Calculated properties

Measurements on unstrained Mg2Si (Fm-3m) find a volume of 21.34 Å³/atom (diffraction). Within RPBE, magnesium silicide (space group Fm-3m) (under uniaxial strain of +2% in the [111] direction) is found to have an average volume per atom of 22.2 Å³ per atom. Within PET-MAD-S 1.6 (machine-learned potential), the Ta-W compound TaW3 (space group Cmmm) is found to have an average volume per atom of 16.4 Å³ per atom. the Mo-Ag compound Mo3Ag (space group Pm-3m) was studied in GGA-PBEsol, where its average volume per atom equals 15.4 Å³ per atom. InGaBP3 (space group Imm2) was studied in r²SCAN, where its average volume per atom equals 18.7 Å³ per atom.